| Crystal | Space group | System | Theory | Remark | Result | experiment |
|---|---|---|---|---|---|---|
| hexagonal PrNi5 | P6/mmm | +0.8% biaxial strain in the (0001) plane | PBEsol+SOC | doubtful | highest spin magnetic moment among all atomic sites 1.649 μ_B | - |
| orthorhombic Mn3Ga5 | Pmmm | - | MVS | - | electronic DOS in a window of about ±0.2 eV centered on the Fermi energy 0.423 states/eV per atom; spin polarization near EF -17.13 %; highest spin magnetic moment among all atomic sites 3.685 μ_B | - |
| monoclinic ordered RuGe0.5Si0.5 | P21 | +1.2% biaxial strain in the (010) plane | PBEsol | doubtful: the gap is so narrow that the bands may be crossed or inverted | theoretical E_gap 0.07 eV | unstrained RuGe0.5Si0.5 (alloy, P213): band gap = 0.2 eV (electrical transport) |
| hexagonal TaPbSe2 | P63/mmc | - | r2SCAN | - | E_f -0.77 eV/atom | - |
| Cs2TcF6 | P-3m1 | - | r²SCAN-L | doubtful: the average over energy may be far from the value at the Fermi level itself, and can even change the other way | electronic DOS in a window of about ±0.2 eV centered on the Fermi energy 1.829 states/eV per atom | - |
| tetragonal Sr2Cu2CdO2Se2 | I4/mmm | on the lattice of Sr2Cu2ZnO2Se2 | MACE-MPA-0 (machine-learned potential) | - | elastic stiffness constant C44 0.32 GPa; ν_VRH 0.416; vL (polycrystal) 4.107 km/s; shear sound speed (polycrystalline) 1.554 km/s; Debye temperature (elastic) 202.9 K | - |
| A15 Nb3Au | - | - | PBEsol+DMFT | - | largest lasting magnetic moment of any d shell in the paramagnetic regime 0.209 μ_B; max. instantaneous d moment 1.758 μ_B; mass enhancement m*/m 1.171 | - |
| AuPbTeF | P4/nmm | - | PBEsol | - | mean atomic volume 21.5 Å3/atom | - |
| CoNi4Fe3 | Cmm2 | - | PET-OMat-S (machine-learned potential) | - | E_f -0.02 eV/atom | - |
| tetragonal CdHgSi2P4 | I-4 | - | PBEsol | - | mean atomic volume 20.9 Å3/atom | - |
| monoclinic Na2YScTe4 | P2/m | - | PBEsol | - | min. optical phonon freq. at Γ (imag. as negative) 49.56 cm-1 | - |
| orthorhombic TiGe | Cmmm | - | r2SCAN | - | theoretical density 6.245 g/cm3; mean nearest-neighbor separation 2.618 Å; cell parameter a 3.695 Å; lattice constant b 4.676 Å; lattice constant c 3.709 Å; mean distance d_avg of the 12 nearest atoms from the Ge site 2.861 Å | TiGe (orthorhombic, Pmm2): density = 5.86 g/cm³ |
| C29H23OP | Cc | - | rVV10 | - | shortest P nearest-neighbour distance 1.512 Å; maximum first-shell P–neighbour separation r_max 1.512 Å | - |
| trigonal Mo2TiSiC4 | P3m1 | - | HSE06 | - | theoretical E_gap 0.00 eV | - |
| Hf6CoGa2 | P-62m | at 12 GPa | LDA | - | mean atomic volume 16.8 Å3/atom | - |
| rhombohedral LaZrN2 | R-3m | +1.5% biaxial strain in the (0001) plane | WC | - | electronic DOS in a window of about ±0.2 eV centered on the Fermi energy 0.274 states/eV per atom; ⟨vF⟩ 7.281 10⁵ m/s | - |
| Hf2TiVO8 | Pmm2 | at 1.5 GPa | PBEsol | - | magnetization M 0.08 μB/atom | - |
| Ag2InSbSe4 | I-4m2 | -0.5% biaxial strain in the (001) plane | r2SCAN | - | electronic DOS in a window of about ±0.2 eV centered on the Fermi energy 0.228 states/eV per atom; strain-induced change in total energy 0.534 meV per atom; average in-plane stress (σxx + σyy)/2 (tensile > 0) -0.729 GPa | - |
| rhombohedral Ga2NAs | R3m | -0.8% biaxial strain in the (0001) plane | LDA | - | electronic DOS in a window of about ±0.2 eV centered on the Fermi energy 0.129 states/eV per atom; strain-induced change in total energy 1.326 meV per atom; average in-plane stress (σxx + σyy)/2 (tensile > 0) -1.669 GPa | - |
| triclinic C9H7P3 | P-1 | +1% biaxial strain in the (001) plane | rVV10 | - | theoretical smallest direct gap 1.097 eV | - |
| orthorhombic Mg3YTe4 | Cmmm | +1% biaxial strain in the (001) plane | PBEsol | - | reflectance (589 nm) 25.91 %; refractive index at 589 nm 3.049; optical extinction coefficient at a wavelength of 589 nm 0.255; refractive index at 193 nm 1.172; optical extinction coefficient at a wavelength of 193 nm 2.213 | - |
| tetragonal CaCoNiGe2 | I-4m2 | - | optPBE-vdW | - | E_f -0.50 eV/atom | - |
| hexagonal MoSe2 | P-6m2 | at 0.5 GPa | LDA | - | electron effective mass 0.62 mₑ | MoSe2 (1H monolayer, P63/mmc): electron mass = 0.8 m_e (monolayer, temperature dependence of Shubnikov-de Haas oscillation amplitude) |
| trigonal PtCu5Al4 | P3m1 | - | PBEsol | doubtful | electronic DOS in a window of about ±0.2 eV centered on the Fermi energy 0.301 states/eV per atom | - |